{"compound": "trigonal CoMoP2", "space_group": "P-3m1, #164", "method": "MACE-MPA-0 (machine-learned potential)", "remark": "without LO-TO splitting", "highest Γ-point phonon frequency [1/cm]": 360}
{"compound": "cubic SrCsI3", "space_group": "Pm-3m, #221", "method": "AM05", "remark": "without LO-TO splitting", "highest Γ-point phonon frequency [1/cm]": 150}
{"compound": "rhombohedral ordered CdSe0.5Te0.5", "space_group": "R3m, #160", "system": "-2.4% (0001) biaxial strain", "method": "PET-OMat-S+D3(BJ) (machine-learned potential)", "remark": "without LO-TO splitting", "highest Γ-point phonon frequency [1/cm]": 181}
{"compound": "orthorhombic WTi", "space_group": "Cmmm, #65", "system": "under +3.6% shear between [010] and [100]", "method": "EAM (force field)", "remark": "without LO-TO splitting", "highest Γ-point phonon frequency [1/cm]": 285}
{"compound": "rock-salt HfN", "space_group": "Fm-3m, #225", "system": "-2.4% (001) biaxial strain", "method": "GGA-PBE", "remark": "without LO-TO splitting", "highest Γ-point phonon frequency [1/cm]": 558}
{"compound": "zinc-blende SiGe", "space_group": "F-43m", "method": "GFN1-xTB (tight binding)", "remark": "without LO-TO splitting", "highest Γ-point phonon frequency [1/cm]": 332, "lab value": "Si0.5Ge0.5 (diamond-type random alloy, Fd-3m): highest zone-centre phonon = 490 cm⁻¹ (film, 300 K, Raman scattering)"}
{"compound": "cubic Al6La", "space_group": "Pm-3m, #221", "method": "GGA-PBEsol", "remark": "without LO-TO splitting", "highest Γ-point phonon frequency [1/cm]": 587}
{"compound": "trigonal ordered CdCl1.5Br0.5", "space_group": "P3m1, #156", "method": "PBE+D3(BJ)", "remark": "without LO-TO splitting", "highest Γ-point phonon frequency [1/cm]": 227}
{"compound": "tetragonal Sn2PbBaO6", "space_group": "P4/mmm, #123", "method": "MACE-MPA-0 (machine-learned potential)", "remark": "without LO-TO splitting", "highest Γ-point phonon frequency [1/cm]": 664}
{"compound": "B1 YbTe", "system": "keeping the EuTe lattice", "method": "GGA-PBEsol", "remark": "without LO-TO splitting", "highest Γ-point phonon frequency [1/cm]": 96, "lab value": "unstrained YbTe (Fm-3m): zone-centre TO phonon = 98 cm⁻¹ (IR)"}
{"compound": "rock-salt InTe", "system": "under 2 GPa", "method": "PBEsol+D3", "remark": "without LO-TO splitting", "highest Γ-point phonon frequency [1/cm]": 104}
{"compound": "monoclinic Sn2Ge3Si7", "space_group": "Cm, #8", "method": "GFN1-xTB (tight binding)", "remark": "without LO-TO splitting", "highest Γ-point phonon frequency [1/cm]": 454}
{"compound": "Ag6InSn", "space_group": "P4/mmm", "method": "MACE-MPA-0 (machine-learned potential)", "remark": "without LO-TO splitting", "highest Γ-point phonon frequency [1/cm]": 126}
{"compound": "tetragonal NbV4C5", "space_group": "I4/mmm, #139", "method": "PET-OMat-S (machine-learned potential)", "remark": "without LO-TO splitting", "highest Γ-point phonon frequency [1/cm]": 681}
{"compound": "orthorhombic Ca3GeS", "space_group": "Pnma, #62", "method": "MACE-MPA-0 (machine-learned potential)", "remark": "without LO-TO splitting", "highest Γ-point phonon frequency [1/cm]": 248}
{"compound": "B1 NaBr", "method": "GGA-PBE", "remark": "without LO-TO splitting", "highest Γ-point phonon frequency [1/cm]": 126, "lab value": "NaBr (Fm-3m): highest zone-centre phonon = 135 cm⁻¹ (film, far-infrared transmission)"}
{"compound": "tetragonal SnZrBa2O6", "space_group": "P4/mmm, #123", "system": "-0.5% (001) biaxial strain", "method": "GGA-PBEsol", "remark": "without LO-TO splitting", "highest Γ-point phonon frequency [1/cm]": 699}
{"compound": "half-Heusler NiTiSi", "system": "uniaxial [111] strain of +1.6%", "method": "GGA-PBE", "remark": "without LO-TO splitting", "highest Γ-point phonon frequency [1/cm]": 327}
{"compound": "trigonal SnSi11", "space_group": "P3m1, #156", "method": "GGA-PBEsol", "remark": "without LO-TO splitting", "highest Γ-point phonon frequency [1/cm]": 496}
{"compound": "tetragonal MoW2O9", "space_group": "P4/mmm, #123", "method": "PET-OMat-S (machine-learned potential)", "remark": "without LO-TO splitting", "highest Γ-point phonon frequency [1/cm]": 945}
{"compound": "hexagonal AlTi", "space_group": "P-6m2, #187", "system": "under 4 GPa", "method": "SevenNet-0 (machine-learned potential)", "remark": "without LO-TO splitting", "highest Γ-point phonon frequency [1/cm]": 248}
{"compound": "hexagonal CoSe", "space_group": "P63/mmc, #194", "system": "under 3 GPa", "method": "GGA-PBE", "remark": "without LO-TO splitting", "highest Γ-point phonon frequency [1/cm]": 235}
{"compound": "tetragonal CrTi2C2N", "space_group": "I4mm, #107", "method": "PET-OMat-S (machine-learned potential)", "remark": "without LO-TO splitting", "highest Γ-point phonon frequency [1/cm]": 645}
{"compound": "rhombohedral Ni3Se2", "system": "-1% (0001) biaxial strain", "method": "CHGNet 0.3.0 (machine-learned potential)", "remark": "without LO-TO splitting", "highest Γ-point phonon frequency [1/cm]": 204}
{"compound": "trigonal ordered Ga0.5Al0.5P", "space_group": "P3m1, #156", "method": "SCAN", "remark": "without LO-TO splitting", "highest Γ-point phonon frequency [1/cm]": 439}
{"compound": "B2 SiRu", "method": "PET-OMat-S (machine-learned potential)", "remark": "without LO-TO splitting", "highest Γ-point phonon frequency [1/cm]": 230}
{"compound": "monoclinic Al2InAs3", "space_group": "Cm, #8", "method": "MACE-MPA-0 (machine-learned potential)", "remark": "without LO-TO splitting", "highest Γ-point phonon frequency [1/cm]": 344}
{"compound": "rhombohedral AgLaO2", "space_group": "R-3m, #166", "method": "GGA-PBEsol", "remark": "without LO-TO splitting", "highest Γ-point phonon frequency [1/cm]": 580}
{"compound": "Al4SbAs3", "space_group": "P-43m", "system": "+1.5% biaxial strain in the (001) plane", "method": "r²SCAN", "remark": "without LO-TO splitting", "highest Γ-point phonon frequency [1/cm]": 388}
{"compound": "zinc-blende InAs", "system": "+1% (001) biaxial strain", "method": "GGA-PBE", "remark": "without LO-TO splitting", "highest Γ-point phonon frequency [1/cm]": 199, "lab value": "unstrained InAs (F-43m): highest zone-centre phonon = 216.3 cm⁻¹ (Raman line scan)"}
{"compound": "rhombohedral GaBP2", "space_group": "R3m, #160", "method": "PET-OMat-S (machine-learned potential)", "remark": "without LO-TO splitting", "highest Γ-point phonon frequency [1/cm]": 711}
{"compound": "tetragonal ZnMnF4", "space_group": "I41/a, #88", "method": "PET-OMat-S (machine-learned potential)", "remark": "not the ground state; without LO-TO splitting", "highest Γ-point phonon frequency [1/cm]": 465}